crystal; symmetry; system; method; remark; result; observed
Cs3RbGe2Cl6Br2; Amm2, #38; -; PBEsol; doubtful; average electron effective mass 0.24 m₀; -
Te2Se; R3m; P substituting for Se, 1 in 16; rev-vdW-DF2; -; "calculated maximum bandgap in the neighbourhood of the Fermi energy 0.441 eV; calculated HOMO-LUMO energy gap ΔEHL 0.000 eV"; -
LaCo2BP; I4mm, #107; -; HSE12s; -; mean density of states in a window of roughly ±0.4 eV centred on EF 0.336 states/eV per atom; -
Ta4Mo; -; (100) film, about 11 Å thick ({210} on the underlying cubic axes); WC; -; mean density of states in a window of roughly ±0.2 eV centred on EF 1.022 states/eV per atom; -
NiPt; -; (001)-cut slab, thickness of about 8 Å, with substitution of the outermost Ni by Ru; r²SCAN; doubtful; mean density of states in a window of roughly ±0.2 eV centred on EF 0.862 states/eV per atom; -
RhCoAl2; P4/mmm; -; r²SCAN; doubtful; E_f -0.9 eV per atom; -
MgCd3PdPtCu6; R3m, #160; -; BEEF-vdW; doubtful: it includes the strain energy of another functional's geometry; E_mix (ref. Mg4PdPtCu6 and Cd4PdPtCu6, both R-3m) -12.87 meV atom⁻¹; -
Cr2Ga2Se3S3; Cm; -; optB88-vdW; -; calculated band-gap energy 0.7 eV; -
Rb2LiRhBr6; P-3m1; -; SevenNet-l3i5+D3(BJ) (machine-learned potential); -; min. optical phonon freq. at Γ (imag. as negative) 24.21 cm^-1; -
(100)-oriented ordered In0.8Ga0.2N surface; Imm2, #44; 3.4 Å slab; r²SCAN; -; calculated lowest direct bandgap 1.746 eV; In0.8Ga0.2N (alloy, P63mc): band gap = 0.98 eV (film, 10 K, photoluminescence)
Y2PtTe; R-3m; (10-10) surface, 10.6 Å film; PBEsol; -; surface energy per unit area 1.2 J/m^2; -
K3Nb2BiO9; P-3m1; -; DD-r2SCANH; -; "calculated maximum bandgap in the neighbourhood of the Fermi energy 2.933 eV; calculated HOMO-LUMO energy gap ΔEHL 2.933 eV"; -